Simulation summary

formula, space group, expt., method, V/N [Å^3/atom]
tetragonal CeSi2 (cerium disilicide), I41/amd, -, r²SCAN, 20.3
rocksalt lead sulfide, -, "volume 26.06 Å³/atom (250 K, diffraction)", r²SCAN, 26.7
hexagonal YRu3Si2, P6/mmm, -, r²SCAN, 16.0
tetragonal CuGaSi2As4, I-4, -, HSE06, 21.1
orthorhombic AgReO4 (silver perrhenate), Imma, "AgReO4 (I41/a): volume 14.18 Å³/atom (297 K, diffraction)", r²SCAN, 20.2
orthorhombic BaLaIn2, Pmma, -, r²SCAN, 33.9
orthorhombic Y2HfN3, Immm, -, r²SCAN, 13.4
In2AsSeBr, Pmn21, -, HSE06, 33.2